Calculated properties

Task: estimate the PBE+U result for F$_6$LiNiV in P4$_2$nm.
Answer: net spin moment 0.00 μB/atom

Task: estimate the HSE06 result for CdCu$_3$O$_8$SiSn in R3m (-1% biaxial strain parallel to (0001)).
Answer: net spin moment 0.21 μB/atom

Task: estimate the r2SCAN+rVV10 result for NiWO$_4$ (nickel tungsten oxide) in P2/c (+3% strain along the [100] axis, no transverse cell relaxation) (remark: not the ground state).
Answer: net spin moment 0.33 μB/atom

Q: What does revPBE give for Ca$_3$FeN$_3$ in P6$_3$/m (+1% biaxial strain parallel to (0001))?
A: The net spin moment is 0.00 μB/atom.

Q: What does PBE give for WVSSe3 in P3m1 (on the lattice of WMoSSe3)?
A: The net spin moment is 0.15 μB/atom.

Q: What does LDA give for CoNi$_3$ in R$\bar{3}$m?
A: The net spin moment is 0.83 μB/atom.
In experiments on CoNi3 (alloy, Fm-3m), the saturation moment per atom is 0.9625 μB (magnetic induction).

Q: What does PBE give for CrN$_3$NbV in P$\bar{6}$?
A: The net spin moment is 0.22 μB/atom.

Q: What does HSE03 give for CrMoN$_3$W in R32?
A: The net spin moment is 0.45 μB/atom.

Q: What does PBEsol give for L10 iron palladium in P4/mmm (opposite spins on successive (001) layers)?
A: The net spin moment is 0.00 μB/atom.
When Fe0.5Pd0.5 (alloy, Fm-3m) is measured, the saturation moment per atom is 1.604 μB.

Q: What does PBEsol give for CrHfNO in R3m?
A: The net spin moment is 0.25 μB/atom.

Q: What does PBEsol give for a sheet of VOCl (+2.4% biaxial strain in its plane)?
A: The net spin moment is 0.67 μB/atom.

Q: What does PBE+U give for Co$_2$NiO$_6$Y in Cmcm?
A: The net spin moment is 0.50 μB/atom.